Formula; Symmetry; Case; experiment; Method; Remark; Result
VReS₂Se₂; P3m1; constrained to the TaReS₂Se₂ lattice; -; PBE+D3(BJ); -; net magnetic moment μ 0.1 μB per atom
alpha-quartz SiO₂; -; +1% isotropic strain within the (0001) plane; unstrained SiO2 (P3221): highest zone-centre phonon 1157 cm⁻¹ (1.5 K, infrared reflectivity fit); GGA-PBEsol; without LO-TO splitting; ω_max(Γ) 1143 cm^-1
Al5P3As2; R3m; on the lattice of Ga5P3As2; -; r²SCAN; -; conduction-band effective mass 0.33 m_0
lutetium vanadium manganese germanide Lu₃V₂MnGe₆; Cmmm; -; -; GGA-PBE; -; "unit-cell edge length a 5.448 Å; b-axis length 18.70 Å; c-axis length 8.282 Å"
wurtzite AlAs; P63mc; -; AlAs (cubic, F-43m): smallest direct gap 2.95 eV; GGA-PBEsol; -; calculated minimum direct band gap 1.718 eV
ScInN2; P4/mmm; -; -; GW (G₀W₀@PBE); -; calculated minimum direct band gap 1.130 eV
SrCdBiF; P4/nmm; on the lattice of SrCdSbF; -; GGA-PBEsol; -; conduction-band effective mass 0.09 m_0
ordered Sn₀.₂₅Si₀.₇₅O₂; C2; -; -; GGA-PBEsol; -; conduction-band effective mass 0.83 m_0
Nb₂CN; R3̄m; -0.75% isotropic strain within the (101̄0) plane; -; GGA-PBEsol; -; out-of-plane strain normal to (101̄0) 0.547 %
ordered Ga₀.₅Al₀.₅Se₀.₇₅S₀.₂₅; P3m1; at 6 GPa; -; HSE06@PBE; -; calculated energy band gap 1.2 eV
ordered Zr₀.₅Ti₀.₅V₂Si₆; P2; -; -; MACE-MPA-0 (machine-learned potential); -; "VRH shear modulus G 125.1 GPa; polycrystalline Young's modulus (Hill) 304.5 GPa; ν_VRH 0.217; longitudinal sound velocity vl (polycrystalline) 8.625 km/s; transverse acoustic velocity vT in polycrystalline form 5.183 km/s; Debye temperature ΘD from the average sound velocity 717.3 K"
gallium antimonide GaSb; -; +2% [001] uniaxial strain; -; GGA-PBEsol; -; "strain energy Es 1.873 meV per atom; longitudinal stress in uniaxial tension (+) or compression (−) 1.155 GPa"
zirconium germanide ZrGe₂; Cmcm; +3.6% [100] uniaxial strain; -; GGA-PBEsol; -; "longest center-to-vertex distance in the Zr coordination polyhedron 3.124 Å; mean ε_trans -1.010 %"
HfSiC₂; P6₃mc; +1.5% isotropic strain within the (101̄0) plane; -; GGA-PBEsol; -; "strain energy Es 5.613 meV per atom; ⟨σ∥⟩ (tension positive) 4.620 GPa"
NaPd₃ intermetallic; I4/mmm; +1% isotropic strain within the (001) plane; -; PET-OMat-S (machine-learned potential); -; average volume per atom 16 A^3/atom
ordered K₀.₅Li₀.₅TaO₃; Pmm2; -; -; GGA-PBE; doubtful; harmonic average of the effective mass of holes over crystal directions 1.701 m_0